At the WC level, ZnO (under biaxial strain of +0.8% in the (0001) plane) shows a hole effective mass (harmonic mean over directions) of 0.456 mₑ, an E(ε) − E(0) of 0.971 meV atom⁻¹ and a mean in-plane normal stress in the tension-positive convention of 1.481 GPa. When unstrained ZnO (wurtzite, P63mc) is measured, the hole mass is 0.59 m_e (single value).
At the LDA level, CsCl-type MgLa shows a cell volume per atom of 28.7 A^3/atom. Measurements on it find a volume of 31.05 Å³/atom (diffraction).
At the PBEsol level, B2 RuGa [Pm-3m] shows a cell volume per atom of 13.4 A^3/atom. Experimentally, it has a volume of 13.64 Å³/atom (diffraction).
According to r2SCAN, Nb2CSi [P-6m2] has a cell volume per atom of 13.9 A^3/atom.